DFT results

formula, space group, case, theory, remark, result, lab value
delta′-strontium metasilicate, -, "H incorporated on the O sublattice (H_O) (site 3 of 6), 1 in 24", HSE, -, theoretical widest gap near the Fermi level 3.026 eV; theoretical gap between filled and empty levels 2.610 eV; net spin moment of the cell 1 μB; largest spin moment on one atom 0.095 μB, -
alpha-K3NiO2, -, "Ag incorporated on the Ni sublattice (Ag_Ni), 1 in 4", r2SCANh, "doubtful: the run may have ended in a false, metastable or unconverged electronic or spin state", theoretical widest gap near the Fermi level 2.191 eV; theoretical gap between filled and empty levels 2.191 eV; net spin moment of the cell 1 μB; largest spin moment on one atom 0.921 μB, -
Al4NP3, Cm, "O substituting for N, 25% O", r²SCAN, -, theoretical widest gap near the Fermi level 1.140 eV; theoretical gap between filled and empty levels 0.000 eV, -
LaTlI, -, "neutral I-on-Tl antisite in a sheet, 24-atom cell", HSE, -, theoretical widest gap near the Fermi level 0.277 eV; theoretical gap between filled and empty levels 0.000 eV, -
BaCu3O4, Cmmm, "Ge incorporated on the Cu sublattice (Ge_Cu) (site 2 of 2), 1 in 12", HSE, doubtful, theoretical widest gap near the Fermi level 0.869 eV; theoretical gap between filled and empty levels 0.190 eV; net spin moment of the cell 5 μB; largest spin moment on one atom 0.651 μB, -
Sn6SiO8, I-4m2, "Li substituting for Sn, 1 in 12", HSE, doubtful, theoretical widest gap near the Fermi level 1.396 eV; net spin moment of the cell 0.500 μB; largest spin moment on one atom 0.028 μB, -
hexagonal delafossite ScCuO2, -, "Lu incorporated on the Sc sublattice (Lu_Sc), 12.5% Lu", HSE, -, theoretical widest gap near the Fermi level 3.675 eV; theoretical gap between filled and empty levels 3.675 eV, undoped ScCuO2 (phase not stated): optical gap 3.3 eV
MgZn6O7, R3m, "neutral O vacancy (site 5 of 7), 42-atom cell", HSE, -, theoretical widest gap near the Fermi level 2.143 eV; theoretical gap between filled and empty levels 2.143 eV, -
MgPb2SnSe4, P-1, "neutral vacant Se site (Va_Se) (next to 2 Mg, 3 Pb and 1 Sn), 32-atom cell", HSEsol, -, theoretical widest gap near the Fermi level 0.812 eV; theoretical gap between filled and empty levels 0.812 eV, -
GaAl5Sb6, Pmm2, -, TASK, -, theoretical widest gap near the Fermi level 1.794 eV; theoretical gap between filled and empty levels 1.794 eV, -
HfZrSn2S8, I-4m2, "neutral Hf antisite on the Sn site (Hf_Sn) (site 1 of 2), 24-atom cell", DD-r2SCANH, -, theoretical widest gap near the Fermi level 2.410 eV; theoretical gap between filled and empty levels 2.410 eV, -
ilmenite-type zinc metagermanate, R-3, "Hf incorporated on the Zn sublattice (Hf_Zn), 1 in 8", PBEsol0, doubtful, theoretical widest gap near the Fermi level 2.593 eV, -
Cd2Zn2SeTe3, P-4m2, -, AM05, -, theoretical widest gap near the Fermi level 0.694 eV; theoretical gap between filled and empty levels 0.694 eV, -
BeZn5S3Se3, Cm, "neutral vacant S site (Va_S) (site 2 of 3), 36-atom cell", GGA-PBEsol, doubtful: it relaxed to a cell whose proportions differ from the given one's by over 8%, theoretical widest gap near the Fermi level 1.721 eV; theoretical gap between filled and empty levels 1.721 eV, -
wurtzite indium arsenide, P6_3mc, "Ti incorporated on the In sublattice (Ti_In), 1 in 18", HSE, -, theoretical widest gap near the Fermi level 0.637 eV, "InAs (wurtzite, P63mc): band gap 0.48 eV (nanostructure, 10 K, polarized photocurrent spectroscopy)"
barium hafnium sulfide, R-3c, "La incorporated on the Ba sublattice (La_Ba), 1 in 6", HSE, -, theoretical widest gap near the Fermi level 1.980 eV; theoretical gap between filled and empty levels 0.000 eV, -